Calculated properties

Crystal, Space group, Case, Theory, Remark, E_vac − E_VBM [eV], lab value
FrZnI3, "Cmc2_1, #36", "(010) surface plane, 7.4 Å thin film", hybrid DFT (HSE06), -, 6.53, -
InAl4P5, "I-4, #82", "(100) surface plane, 4.4 Å thin film", HISS, -, 6.33, -
GaSb, "R-3m, #166", "(11-20) surface plane, 8.7 Å thin film", HSE12s, -, 4.86, GaSb (F-43m): ionisation energy = 4.91 eV
Sn3O4, "Pbam, #55", "(100) surface plane, 10.9 Å thin film", vdW-DF-C09, -, 5.41, -
ZrSnTe4, "Cmc2_1, #36", "two-dimensional crystal, number of layers: 1", r2SCAN+D3(BJ), -, 4.87, -
SrZnOTe, "P6_3mc, #186", "(11-20) surface plane, 6.2 Å thin film", HISS, -, 5.56, -
SrSnO3, "R-3c, #167", "(11-20) surface plane, 11.5 Å thin film", r2SCAN+D3(BJ)-ATM, -, 6.46, "SrSnO3 (Pnma): ionisation energy = 7.923 eV (film, 11 nm, in situ UPS)"
SrFe2ZrO6, "Pmn2_1, #31", "(010) surface plane, 11.0 Å thin film", hybrid DFT (HSE06), "not the ground state; doubtful: the cells may be in different spin or electronic states, so their differences needn't come from the stated change", 3.62, -
NiSbO2, "C222_1, #20", "(001) surface plane, 9.8 Å thin film", hybrid DFT (HSE06), -, 5.30, -
KLi2AsBr6, "R-3, #148", "(11-20) surface plane, 6.7 Å thin film", HSEsol, -, 7.49, -
La2WN4, "Fddd, #70", "(001) surface plane, 13.1 Å thin film", DFT (r2SCAN), -, 5.12, -
Sn2Se3Te, Pm, "sheet, 1 layer", r2SCAN+D3(BJ), doubtful, 5.78, -
CuVO3, Cm, "(010) surface, 6.3 Å film", hybrid DFT (HSE06), -, 5.40, -
BaGeOsO6, P312, "(11-20) surface, 7.7 Å film", vdW-DF3-opt1, -, 5.69, -
AlSb, "P4_2/mnm, #136", "(101) surface plane, 11.3 Å thin film", r2SCAN+D3(BJ), -, 5.13, AlSb (F-43m): ionisation energy = 5.2 eV
SnI2O6F2, "P2_1, #4", "two-dimensional crystal, number of layers: 1", TM, -, 7.31, -
InAl2As3, Pmn21, "(100) surface, 12.3 Å film", r2SCAN+rVV10, -, 5.48, -
Sb2SSeTe, -, two-dimensional crystal, DFT (r2SCAN), doubtful: the cell's symmetry or starting geometry may have kept it from a lower structure, 5.68, -
As2Se3, -, sheet, DFT-PBEsol, -, 5.31, -
CaRhBi, "Pnma, #62", "(100) surface plane, 3.6 Å thin film", DFT-PBEsol, -, 3.54, -
Ga2Al3PAs4, "R3m, #160", "(11-20) surface plane, 4.0 Å thin film", SCAN+rVV10, -, 5.79, -
MgCd2Te3, "Cc, #9", "(010) surface plane, 13.7 Å thin film", hybrid DFT (HSE06), -, 5.93, -
ZrTi2SiO8, Cmmm, "(100) surface, 9.5 Å film", HISS, -, 8.54, -
Sb6S4Se2Te3, "Cm, #8", "two-dimensional crystal, number of layers: 1", HLE17, doubtful, 6.40, -
Sr5N2Se2, C2/m, "(110) surface, 9.2 Å film", r2SCAN+D4, -, 3.58, -
MgInVCl6, "P312, #149", "(11-20) surface plane, 6.3 Å thin film", DFT (r2SCAN), -, 6.43, -
HfPt2S3Se3, -, "Te dopant on a S site (site 2 of 3) in a sheet, 1 out of 9", HSE12s, -, 6.02, -
GaAlSeS, "P3m1, #156", "two-dimensional crystal, number of layers: 1", DFT (r2SCAN), doubtful, 5.75, -
Na4LiI5, Immm, "(100) surface, 6.7 Å film", hybrid DFT (HSE06), -, 6.09, -
Sn3GeS4Se4, -, two-dimensional crystal, DFT (r2SCAN), -, 6.28, -
Ga2AsSb, "Pmn2_1, #31", "(010) surface plane, 16.7 Å thin film", DFT-PBEsol, -, 4.63, -
Ga8Te3Se5, -, two-dimensional crystal, HISS, doubtful, 6.33, -